Simulation summary

Sr₂Au₂SbAs [Pmmn] by r2SCAN+rVV10 => bulk modulus B 61 GPa
Pb₉Ti₅O₂₈ [P1̄] by r2SCAN+U+rVV10 => ΔH_f -1.8 eV/atom
Ga2Si2O7 [C2/m] by r2SCAN => atomic volume 10 Å^3/atom
SrZnSnSe₄ [Fdd2] by r2SCAN => theoretical band gap 2.0 eV [observed: SrZnSnSe4 (orthorhombic): band gap 2.14 eV]
rubidium niobate (RbNbO₃) [R3̄] by r2SCAN => atomic volume 16 Å^3/atom [observed: RbNbO3 (P-1): volume 17.24 Å³/atom (diffraction)]
arsenic pentafluoride (AsF₅) [R32] by the RPA on formation and cohesion (on r2SCAN's orbitals) => E_f (RPA) -2.18 eV/atom, RPA cohesive energy 3.25 eV/atom
Tl₂MgO₄ [Fd3̄m] by r2SCAN => total magnetic moment per atom 0.0 μB per atom
Ra₄AcThMo₂O₁₂ [P2/m] by HSE06 => ΔH_f -2.7 eV/atom
vanadium sesquioxide (V₂O₃) [P1̄] by r2SCAN+U => largest atomic magnetic moment 1.44 μ_B, J_s 0.00 T, magnetic energy difference ΔE = E_other − E_FM (lowest-energy other order) -12 meV per magnetic atom [observed: V2O3 (phase not stated): ordered moment 1.2 μB (for V, antiferromagnetic insulating phase)]
CaZr₂CN₂ [P3̄m1], (011̄2) surface plane by r2SCAN => work function Φ 3.1 eV
Co2Pd7Te6 [C2] by r2SCAN => largest atomic magnetic moment 1.64 μ_B, magnetic energy difference ΔE = E_other − E_FM (lowest-energy other order) -16 meV per magnetic atom
BaYCuO3 [Pbcm] by r2SCAN => total magnetic moment per atom 0.0 μB per atom
Mg₂CrAu [C2/m] by r2SCAN => atomic volume 18 Å^3/atom
VCoB₈ [P2₁/c] by r2SCAN => ΔH_f -0.2 eV/atom
Bi₂Sn₃Te₂S₄ [R3̄m] by r2SCAN+rVV10 => atomic volume 28 Å^3/atom
InOsO₄ [P2₁/c] by r2SCAN => maximum altermagnetic spin splitting 0.44 eV, average altermagnetic spin splitting 0.068 eV, energy of the lowest non-altermagnetic order relative to the lowest altermagnetic order 1.7 meV per magnetic atom
K₂RuNb₃O₁₁ [P1] by r2SCAN => bulk modulus B 155 GPa
LiMgGeNbO₆ [R3] by PBEsol => bulk modulus B 165 GPa
TbInZrS₅ [P2₁/c] by r2SCAN => ΔH_f -1.6 eV/atom
SO [P1] by r2SCAN+rVV10 => atomic volume 20 Å^3/atom
lithium indium telluride (LiInTe₂) [Pna2₁] by r2SCAN+rVV10 => rigidity modulus 11 GPa, elastic modulus (E) 30 GPa
NbMn₂C₂ [R3̄m] by r2SCAN => largest atomic magnetic moment 2.39 μ_B, J_s 1.03 T, absolute spin polarisation at the Fermi level 12 %, magnetic energy difference ΔE = E_other − E_FM (lowest-energy other order) 46 meV per magnetic atom
BaCo2O3 [I41/amd] by r2SCAN => bulk modulus B 118 GPa
Ni₃GeS₅ [P3m1] by r2SCAN+rVV10 => largest atomic magnetic moment 1.43 μ_B, J_s 0.04 T, absolute spin polarisation at the Fermi level 75 %
ZnFeAuSe3 [Pmn21] by r2SCAN+rVV10 (remark: the magnetic order is undecided) => total magnetic moment per atom 0.0 μB per atom
Fe₉Co₄ [I4/m] by r2SCAN => total magnetic moment per atom 2.5 μB per atom
Tl₃CuTeSe [I2₁3], (100) surface plane by r2SCAN+rVV10 => E_surf 0.1 J/m^2
Rh₅As₂ [P6₃/mmc] by r2SCAN+rVV10 => atomic volume 15 Å^3/atom
HgCdO₂ [Pnnm] by r2SCAN+rVV10 => atomic volume 15 Å^3/atom [observed: HgCdO2 (C2/m): volume 15.04 Å³/atom (diffraction)]
Zn₂Ti₃O₈ [P3] by a fit to the RPA's screening (on r2SCAN's bands) => screening parameter μ 1.33 Å⁻¹
Sr3ZnTcO6 [R-3c] by HSE06 => theoretical band gap 3.3 eV
MnV₂N₃ [Amm2] by PBEsol => theoretical band gap 0.0 eV